Calculated properties

## YCo3 (C2/m)
r2SCAN meta-GGA results
cell volume per atom: 14.7 A^3/atom
experiment: YCo3 (R-3m): volume 14.77 Å³/atom (diffraction)

## ThPt (Cmcm)
DFT (PBE) results
E_form: -1.21 eV atom⁻¹